Within r2SCAN+U, Ag3Ni2F7 [Imm2] is found to have a net magnetic moment of 0.00 μB/atom.
Within PBE, ScZrCoNi [F-43m] is found to have a density of 6.60 g/cm³, an energy above competing phases of 39 meV/atom, a cohesive energy of 5.41 eV/atom and a states at Fermi level of 0.88 per eV per atom.
Within HSE06, RbPaSe3 [Pnma] is found to have a calculated band gap of 1.73 eV.
TiVAlN [P-3m1] was studied in r²SCAN, where its density equals 4.73 g/cm³, its energy above competing phases equals 44 meV/atom, its cohesive energy equals 5.52 eV/atom and its states at Fermi level equals 0.41 per eV per atom.
Within r²SCAN, Bi2U2Ta2O13 [P1] (remark: the magnetic order is undecided) is found to have a net magnetic moment of 0.11 μB/atom.
K2NiF4-type rubidium tetrafluorozincate was studied in HSEsol, where its net magnetic moment equals 0.00 μB/atom.
antimony(III) oxyfluoride (SbOF) [P2/c] was studied in PBE, where its volume equals 18.2 Å³/atom. Experiment gives SbOF (Pnma) a volume of 16.62 Å³/atom (diffraction).
SbBO3 [R3c] was studied in r²SCAN, where its volume equals 14.1 Å³/atom.